crystal; space group; system; functional; result; experiment
orthorhombic BaScSnS; Cmcm, No. 63; -; r2SCAN meta-GGA; net moment 0.00 μB/atom; -
tetragonal FeGe₂; I4/mcm, No. 140; -; r2SCAN meta-GGA; "density 7.77 g/cm³; energy above competing phases 130 meV/atom; cohesive energy 4.05 eV/atom; states at Fermi level 0.15 per eV per atom"; density = 7.7 g/cm³ (tetragonal)
orthorhombic NdCu₃Al₂; Cmmm, No. 65; (1 1 0) face; learned potential, on a structure that it relaxed and DFT didn't; "adsorption energy of H by a learned potential, which relaxed the structure -0.67 eV; adsorption energy of CH3 by a learned potential, which relaxed the structure 0.13 eV; adsorption energy of H less that of CH3 by a learned potential, which relaxed the structure -0.81 eV"; -
tetragonal Na₃AsS₄; P4̄2₁c, No. 114; -; DFT (PBEsol); volume 21.5 Å³/atom; -
cubic YRu; Pm3̄m, No. 221; -; DFT (PBE); "density 7.99 g/cm³; energy above competing phases 53 meV/atom; cohesive energy 5.73 eV/atom; states at Fermi level 0.81 per eV per atom"; -
8 nm film of Al₅Ga₁₇In₁₄N₃₆ doped with barium; -; -; VASP (HSE06 on PBE+U geometries); "level above the valence edge 1.126 eV; barrier to electron capture 0.126 eV; log10 of the SRH lifetime -8.39 s; log10 of the internal quantum efficiency at 10 A/cm² -0.384 %"; -
cubic KCaH₃; Pm3̄m, No. 221; -; r2SCAN meta-GGA; calculated band gap 3.80 eV; -
tetragonal ordered CaHf₀.₅Ti₀.₅Sb; P4̄m2, No. 115; -; r2SCAN meta-GGA; "largest atomic moment 1.01 μB; magnetisation 0.00 T; size of the spin polarisation at Fermi level 0.0 %; lead of parallel spins over the best other order -66 meV per magnetic atom"; -
Ge: germanium with 3 O added, structure 6ded58; -; -; our DFT code (PBEsol); energy from the start -0.35 eV; -
cubic Ca₃Ir; Pm3̄m, No. 221; -; DFT (PBE); volume 26.0 Å³/atom; -
copper on the (111) face of iridium (temperature 250 °C, pressure 100 Pa); -; -; VASP (RPBE); "lowest exchange energy with the second layer 0.69 eV; barrier of O + H 1.05 eV; log10 of the cleaning time in seconds -0.64"; -
Os(0001) (ε = +1%, T = 150 °C, p = 1000 Pa); -; -; our DFT code (PBE); "lowest exchange energy with the second layer 0.00 eV; barrier of O + H 1.61 eV; barrier of OH + H 0.82 eV; log10 of the cleaning time in seconds 5.43"; -
Ir Σ5(310) with B and Zr; -; -; VASP (PBEsol); "boundary energy -0.542 J/m²; work of separation 5.37 J/m²; boundary expansion 1.21 Å"; -
rhombohedral YBi₂O₄F; R3̄m, No. 166; -; HSE06+D3; calculated band gap 4.29 eV; -
RbSnBr2Cl; Pnma; -; r2SCAN+rVV10; net moment 0.00 μB/atom; -
cubic Zr₃SnB; Pm3̄m, No. 221; (1 1 0) face; r2SCAN+rVV10; surface energy 2.09 J/m2; -
Cs3Hg2F7; I4/mmm; -; an optimally tuned hybrid with spin-orbit coupling; calculated band gap 5.13 eV; -
ThNAt; P4/nmm; -; HSE06 hybrid DFT; calculated least direct gap 3.57 eV; -
H in Mo (c_Ti = 10 ppm, T = 55 °C); -; -; PBE with harmonic transition-state theory and trapping; log10 of the permeability in mol/(m s Pa^½) -18.62; -
orthorhombic K₂MgO₂; Ibam, No. 72; -; a hybrid's calculation of manganese's light (HSE06 ΔSCF on r2SCAN+U's structure, scaled to measurement); energy of Mn²⁺'s emission 1.94 eV; -
ZrO2: monoclinic ZrO2 with 1 N and 3 H added, and 2 O removed, in charge state +2, structure adc0dd; -; -; our DFT code (PBEsol); energy from the start -3.96 eV; -
KLi3O2; P31m; -; r2SCAN+rVV10; volume 11.2 Å³/atom; -
tetragonal Ba₃BN₃; P4/mmm, No. 123; -; HSE06 hybrid DFT; calculated band gap 1.38 eV; -
LaRh3Al2; P6/mmm; -; r2SCAN meta-GGA; energy of formation -0.95 eV/atom; -